Within PBE, the LuLaO3(11-20) surface (space group P3m1) (7.5 Å thick film) is found to have a computed Eg of 2.8 eV. In experiments on LuLaO3 (Pnma), the optical gap is 5.6 eV (at an unstated temperature, on a single crystal). the IrRu(001) surface (space group Pmmn) (4.7 Å thick film) was studied in PBE, where its E_vac − EF equals 4.9 eV.